Calculated properties

With PET-OMAD-S (machine-learned potential), we obtain for Ga3PAsSb (P3m1) a cell volume per atom of 23.6 Å3/atom.
With PBEsol, we obtain for Ni2Cu3Al3 (P-6m2) an electronic DOS in a window of about ±0.2 eV centered on the Fermi energy of 0.490 states/eV per atom.
With EAM (force field), we obtain for CoNiCu (P3m1) ((10-10) plane strained biaxially by +0.75%) an energy difference ΔE with respect to the unstrained lattice of 1.008 meV/atom and an average in-plane stress (tensile positive) of 1.893 GPa.
With PBEsol, we obtain for MgNi2O3 (P-3m1) a compression modulus of 197 GPa.
Calculations on TiHfRu2N2 (P4mm) with WC yield an electronic DOS in a window of about ±0.2 eV centered on the Fermi energy of 1.178 states/eV per atom.
With PBE, we obtain for C14 TiMn2 an electronic DOS in a window of about ±0.4 eV centered on the Fermi energy of 1.278 states/eV per atom.
With PBE, we obtain for WS2 (Fd-3m) an enthalpy of formation of -0.44 eV atom⁻¹. Measurements on WS2 (P63/mmc) find a formation enthalpy of -259.4 kJ/mol (thermochemical tables).
With LDA, we obtain for BaPbZr2O6 (Pm) a calculated direct gap Eg,dir of 3.431 eV.